Simulation summary

Calculations on cubic perovskite calcium ferrate(IV) (space group Pm-3m) with r2SCAN meta-GGA yield a largest atomic moment of 3.05 μB, a magnetisation of 0.84 T, a size of the spin polarisation at Fermi level of 11 % and a lead of parallel spins over the best other order of 72 meV per magnetic atom. Experimentally, CaFeO3 (Pnma) has an ordered moment of 3.5 μB (for Fe, the larger of two Fe moments, in a spiral model, at 15 K, by neutron diffraction, on a powder). Calculations on MgHg3Se4 (space group P-43m) with HSE06 hybrid DFT yield a calculated band gap of 0.76 eV. With optB86b-vdW, we obtain for tetragonal Ti2AgCd (space group P4/mmm) an energy of formation of 0.04 eV per atom. With r2SCAN meta-GGA, we obtain for orthorhombic Rb2Ni5Se5 (space group Immm) (remark: the magnetic order is undecided) a net moment of 0.48 μB per atom. With r2SCAN meta-GGA, we obtain for NaHg2 (space group P6/mmm) a bulk modulus of 29 GPa. With r²SCAN+U, we obtain for Ni3(OH)2F4 (space group Pmn21) a largest atomic moment of 1.72 μB, a magnetisation of 0.00 T and a lead of parallel spins over the best other order of -18 meV per magnetic atom. With r²SCAN+rVV10, we obtain for BiCuSeCl2 (space group Cmc21) a density of 6.09 g/cm³ and a cohesive energy of 3.15 eV/atom. With r2SCAN meta-GGA, we obtain for rhombohedral TlAu2(CN)3 (space group R3m) a calculated least direct gap of 2.56 eV. With r²SCAN+rVV10, we obtain for LiCu3S2 (space group C2/m) an energy of formation of -0.50 eV per atom. Calculations on orthorhombic ZrCuAl (space group Imma) with DFT (PBEsol) yield an energy of formation of -0.41 eV per atom. Calculations on monoclinic Li2FeO3 (space group C2) (transition: Néel) with r²SCAN+U fit to orders yield a Curie-Weiss temperature by the fit to orders of -21 K and a magnon speed by the fit to orders of 2.5 km/s. Calculations on anatase HfO2 (space group I41/amd) with HSE06 hybrid DFT yield a calculated band gap of 6.13 eV. Measurements on HfO2 (phase not stated) find a band gap of 6.0 eV. Calculations on Ag2PdCl6 (space group Pnnm) with HSE06 hybrid DFT yield a calculated band gap of 0.85 eV. Calculations on rhombohedral CsNiAsO4 (space group R-3) with r²SCAN+U yield a density of 4.75 g/cm³ and an energy above competing phases of -31 meV/atom. Calculations on monoclinic LiB3O5 (LBO) (space group C2) with evGW0 yield a calculated band gap of 10.86 eV. In experiments on LiB3O5 (Pna21), the band gap is 7.75 eV (298 K, direct). Calculations on trigonal Li3MnScO3F2 (space group P3m1) with r²SCAN+U yield an energy of formation of -2.93 eV per atom. With r2SCAN meta-GGA, we obtain for orthorhombic ordered Hf0.5Zr0.5B2 (space group Cmmm) a density of 8.08 g/cm³, an energy above competing phases of 438 meV/atom, a cohesive energy of 6.76 eV/atom and a states at Fermi level of 0.13 per eV per atom. Calculations on monoclinic Li2MgTiO4 (space group P2/c) with r2SCAN meta-GGA yield a density of 3.51 g/cm³, an energy above competing phases of -4 meV/atom and a cohesive energy of 5.51 eV/atom. Calculations on MgPd2Bi (space group Fm-3m) with DFT (PBE) yield a net moment of 0.00 μB per atom. Calculations on tetragonal LiYSe2 (space group P4/mmm) with r2SCAN meta-GGA yield an energy of formation of -1.88 eV per atom. Calculations on Li2MgS2 (space group P3m1) with HSE06 hybrid DFT yield a volume of 17.6 Å³ per atom. Calculations on Ba2RhIrN2 (space group C2/m) with HSE06 hybrid DFT yield a calculated band gap of 0.17 eV. Calculations on tetragonal BeCN2 (space group I-4m2) with DD-r²SCANH yield an excess of the least direct gap over the band gap by DD-r2SCANH of 0.51 eV. With an optimally tuned hybrid (PBE-based, with a spin-orbit correction), we obtain for K2MoO4 (space group Fd-3m) a calculated excess of the least direct gap over the band gap, by the optimally tuned hybrid of 0.04 eV. With r2SCAN meta-GGA, we obtain for BaSmMn2O5 (space group P4/mmm) (remark: 4f moments left out) a net moment of 0.00 μB per atom. With r²SCAN+U, we obtain for tetragonal CsHgCoF6 (space group I-4m2) a volume of 17.3 Å³ per atom. With r²SCAN+rVV10, we obtain for TlTeBrF6 (space group R3m) an energy of formation of -1.85 eV per atom. Calculations on Li2ZnMo2O5 (space group Cm) with r²SCAN+U yield an energy of formation of -1.97 eV per atom. With HSEsol, we obtain for monoclinic K2BeAs2 (space group C2/c) a calculated least direct gap of 1.89 eV, a density of 3.04 g/cm³ and an energy above competing phases of 100 meV/atom. Calculations on orthorhombic IO2 (diiodine tetroxide) (space group Fdd2) with r²SCAN+D4 yield a density of 4.71 g/cm³. In the lab, IO2 (P21/c) shows a density of 4.97 g/cm³. With r2SCAN meta-GGA, we obtain for double perovskite LiBa2OsO6 an energy given off on taking up CO2 of 1.23 eV per molecule and a mass that the first step takes up as CO2 of 18.1 %. Calculations on orthorhombic Sr3NbN3 (space group Cmcm) with r2SCAN meta-GGA yield a calculated band gap of 1.10 eV.